First-principles data

## In6P5As [C222, orthorhombic], biaxially strained by -2.4% in the (001) plane, cell otherwise fixed
PBE results
remark: without LO-TO splitting
highest phonon wavenumber at q = 0 (without LO–TO splitting): 336 cm-1

## Zn4PTe2Br [Pmm2, orthorhombic]
PBEsol results
average volume per atom: 26.2 A^3/atom

## LiTaS3 [Amm2]
PBEsol results
theoretical density: 4.188 g cm⁻³
mean nearest-neighbour (NN) spacing: 2.291 Å
lattice parameter a: 4.586 Å
b-axis lattice constant: 6.677 Å
cell parameter along the c axis: 7.358 Å
average distance from the Li site to its 11 nearest neighbors: 3.363 Å

## CuGaSSe [I212121, orthorhombic]
PBEsol results
formation energy: -0.53 eV atom⁻¹

## WN [P63/mmc, hexagonal]
r²SCAN results
average volume per atom: 10.2 A^3/atom
expt.: WN (P-6m2): volume 10.23 Å³/atom (diffraction)

## CoNi2Cu [C2/m], +1% biaxial strain in the (001) plane
PBEsol results
lattice parameter a: 8.235 Å
b-axis lattice constant: 2.475 Å
cell parameter along the c axis: 4.270 Å
theoretical density: 9.302 g cm⁻³
mean nearest-neighbour (NN) spacing: 2.452 Å
shortest bond length from Ni to its first coordination sphere: 2.441 Å

## monoclinic NiWO4, -3.6% strain along the [001] axis, no transverse cell relaxation
HSE06 results
total magnetic moment per atom: 0.33 μB/atom

## Sr3HfTiO7 [I4mm], +1.2% biaxial strain in the (001) plane
r²SCAN results
E_strain: 3.641 meV per atom
average of the two in-plane principal stresses (tension taken as positive): 3.630 GPa

## ordered Hf0.25Ti0.75O2 [Pmmm, orthorhombic], +1.6% strain along the [010] axis, no transverse cell relaxation
optB86b-vdW results
calculated minimum direct band gap: 1.801 eV

## ScBN2 [Aem2, orthorhombic], using the GaBN2 cell parameters
r2SCAN+rVV10 results
remark: doubtful
hole conductivity effective mass (directional harmonic mean): 1.238 m_0

## ordered SnSe0.25Te0.75 [R-3m, rhombohedral]
PET-OMAD-S (machine-learned potential) results
average volume per atom: 29.7 A^3/atom

## ordered Ga0.5AlIn0.5O3 [Cm, monoclinic]
GW (G0W0 from PBEsol) results
calculated energy gap: 4.01 eV

## Cr3WMo2N6 [Cm, monoclinic], ε_[010] = -3%, uniaxial
PBEsol results
distance from Mo to its farthest first-shell neighbor: 2.167 Å
strain averaged over the two transverse directions: 0.730 %

## ScPb2TaO6 [Amm2, orthorhombic], ε_[001] = +0.5%, uniaxial
PBEsol0 results
calculated energy gap: 4.48 eV

## WSnSe4 [P-6m2, hexagonal], +1.2% biaxial strain parallel to (0001)
rev-vdW-DF2 results
average volume per atom: 23.3 A^3/atom

## TaWMoAs3 [Amm2, orthorhombic]
revTPSS results
remark: doubtful: it includes the strain energy of another functional's geometry
formation energy: -0.26 eV atom⁻¹